Computed values

CuPd2Co2 [I4mm] was studied in mBEEF, where its D(E) averaged from about 0.2 eV below to about 0.2 eV above EF equals 0.658 states/eV per atom, its near-EF spin polarization equals -50.80 % and its highest spin moment of any atom equals 2.022 Bohr magnetons. Within PBEsol, iron digermanide [I4/mcm] (+0.75% axial strain in the [001] direction) is found to have a D(E) averaged from about 0.2 eV below to about 0.2 eV above EF of 0.518 states/eV per atom, a near-EF spin polarization of -27.24 %, a highest spin moment of any atom of 1.163 Bohr magnetons, an E_strain of 0.644 meV per atom and a σ_uniaxial (tensile > 0) of 1.951 GPa. When unstrained FeGe2 (I4/mcm) is measured, the ordered moment is 1 μB (for Fe, 4.2 K, approximate). Within optB88-vdW, SnCd4SiO8 [P2/m] (pressure: 3 GPa) (remark: doubtful) is found to have a direction-averaged hole mass mh (harmonic mean) of 4.787 m₀. Within PBEsol, neptunium [Im-3m] is found to have a V/N of 16.8 Å³/atom. In experiments on Np (Pnma), the volume is 19.22 Å³/atom (diffraction). AlYZn2 [Fm-3m] was studied in PET-OMAD-S (machine-learned potential) (remark: without LO-TO splitting), where its ω_max(Γ) equals 204 1/cm. Within rVV10, C14H14I2N2OZn [P-1] (remark: doubtful) is found to have an electron band mass of 6.14 m₀. Within MS-B86bl, Fe2MnSi3 [Cmmm] is found to have a total magnetic moment per atom of 0.77 Bohr magnetons per atom. Within mTASK, tin(IV) fluoride [C2/c] (pressure: 2 GPa) is found to have a calculated band-gap energy of 5.62 eV.